Simulation summary

| Formula | Symmetry | System | experiment | Functional | Remark | Result |
|---|---|---|---|---|---|---|
| MgPd2Ag | F-43m | - | - | EAM (force field) | doubtful: the cell is unstable against strain in DFT | incompressibility 119 GPa |
| Ca3Mg2Ge4 | C2/m | - | - | SevenNet-0 (machine-learned potential) | - | incompressibility 45 GPa |
| Zn4Cu3 | I4/mmm | -1.5% uniaxial strain along [110] | - | DFT-r2SCAN | - | mean ε_trans 0.593 % |
| Lu3AlO6 | Cmc2_1 | - | - | MS0 | - | computed E_g (direct) 4.613 eV |
| D024 ZrPd3 | P6_3/mmc | - | volume 15.74 Å³/atom (diffraction) | DFT-r2SCAN | - | V/N 16.0 Å^3/atom |
| ZrTi2MoZn2 | Cmmm | -1.5% uniaxial strain along [001] | - | DFT-r2SCAN | - | a-axis length 4.532 angstrom; lattice parameter b 13.47 angstrom; c-axis length 3.248 angstrom; calculated density 6.928 g/cm^3; ⟨d_NN⟩ 2.728 angstrom; shortest Zr–neighbor distance in the first coordination shell 2.788 angstrom |
| Ba3ZrTi2O9 | Amm2 | at 6 GPa | - | DFT-r2SCAN | - | longest Zr–X distance (X = first-shell neighbor) 2.090 angstrom; ΔV/V_0 -3.197 % |
| Y3Sc2Ga2N7 | I4/mmm | - | - | DFT-r2SCAN | - | calculated density 5.606 g/cm^3; ⟨d_NN⟩ 2.174 angstrom; a-axis length 3.322 angstrom; c-axis length 31.89 angstrom; avg. NN distance at the Ga site (6 neighbors) 2.288 angstrom |
| ordered Sr0.5Ca0.5HfO3 | P4/mmm | - | - | rev-vdW-DF2 | - | electron band mass 0.49 m₀ |
| C18H4I4N4S4 | P-1 | at 4 GPa | - | DFT (LDA) | - | directionally averaged hole effective mass (harmonic mean) 1.366 m₀ |
| Co2Ni3Al3 | Amm2 | at 5 GPa | - | DFT-PBEsol | - | a-axis length 3.702 angstrom; lattice parameter b 7.325 angstrom; c-axis length 6.459 angstrom; calculated density 7.108 g/cm^3; ⟨d_NN⟩ 2.397 angstrom; shortest Ni–neighbor distance in the first coordination shell 2.360 angstrom |
| Sr2AsCl | R-3m | - | - | GLLB-SC | - | directionally averaged hole effective mass (harmonic mean) 0.848 m₀ |
| FeCl2F6 | R-3 | at 6 GPa | - | DFT-PBEsol | - | net spin moment 0.23 μB/atom |
| V4Cr | R-3m | -1% uniaxial strain along [0001] | - | SCAN | - | near-Fermi-level density of states (DOS, window half-width ≈ 0.2 eV) 1.396 states/eV per atom |
| CaIr2Sn7 | I4/mmm | - | - | BLYP | - | E_f -0.17 eV atom⁻¹ |
| Nb2TaSiGe5 | C2 | - | - | OFR2 | - | near-Fermi-level density of states (DOS, window half-width ≈ 0.2 eV) 0.374 states/eV per atom |